Computed values

Task: estimate the PBEsol result for ordered CdSn0.5Ge0.5PBi (C2, monoclinic) (remark: without LO-TO splitting).
Answer: highest Γ-point phonon frequency 310 cm-1

Q: What does PET-MAD-S 1.6 (machine-learned potential) give for Ti2TaIr (P4/mmm) (remark: without LO-TO splitting)?
A: The highest Γ-point phonon frequency is 286 cm-1.

Task: estimate the PET-OMat-S+D3(BJ) (machine-learned potential) result for B2Al3AsSb4 (Cm) (remark: without LO-TO splitting).
Answer: highest Γ-point phonon frequency 543 cm-1

Q: What does SevenNet-l3i5 (machine-learned potential) give for Ca3Al2S5Se (R3) (remark: without LO-TO splitting)?
A: The highest Γ-point phonon frequency is 472 cm-1.

Task: estimate the EAM (force field) result for Al2Ag3Ta (P63/mmc, hexagonal) (remark: doubtful: it relaxed to a cell whose proportions differ from the given one's by over 8%; without LO-TO splitting).
Answer: highest Γ-point phonon frequency 243 cm-1

Task: estimate the r2SCAN result for UReB3 (P63/mmc) (+2.4% uniaxial strain along [11-20]) (remark: without LO-TO splitting).
Answer: highest Γ-point phonon frequency 934 cm-1

Task: estimate the PBEsol result for VIr2Zn (P4/mmm) (remark: without LO-TO splitting).
Answer: highest Γ-point phonon frequency 293 cm-1

Q: What does PBEsol give for Pb4CdSe3Te2 (Cm, monoclinic) (remark: without LO-TO splitting)?
A: The highest Γ-point phonon frequency is 131 cm-1.

Task: estimate the PBEsol result for VPtGeSi (P4mm, tetragonal) (remark: without LO-TO splitting).
Answer: highest Γ-point phonon frequency 314 cm-1

Q: What does SevenNet-l3i5 (machine-learned potential) give for Cr2V5Hf (I4/mmm, tetragonal) (remark: without LO-TO splitting)?
A: The highest Γ-point phonon frequency is 255 cm-1.

Q: What does rVV10 give for C52H46O4 (P-1, triclinic) (under 2 GPa pressure) (remark: without LO-TO splitting)?
A: The highest Γ-point phonon frequency is 3186 cm-1.

Q: What does PBEsol give for VRhCoPd (Pmmm) (remark: doubtful; without LO-TO splitting)?
A: The highest Γ-point phonon frequency is 246 cm-1.

Task: estimate the r2SCAN result for AlSrGeH (P3m1, trigonal) (ε_biax = -1% in the (10-10) plane) (remark: without LO-TO splitting).
Answer: highest Γ-point phonon frequency 1315 cm-1
As measured, unstrained AlSrGeH (P3m1) has a highest zone-centre phonon of 1250 cm⁻¹ (powder, infrared and inelastic neutron scattering).

Task: estimate the PET-OMat-S (machine-learned potential) result for MoSi7C8 (P3m1, trigonal) (remark: without LO-TO splitting).
Answer: highest Γ-point phonon frequency 897 cm-1

Q: What does EAM (force field) give for Ni2Pt5Co2Pd (P2/m, monoclinic) (remark: without LO-TO splitting)?
A: The highest Γ-point phonon frequency is 238 cm-1.

Task: estimate the PET-OMat-S (machine-learned potential) result for YbAu2 (P6/mmm) (remark: without LO-TO splitting).
Answer: highest Γ-point phonon frequency 145 cm-1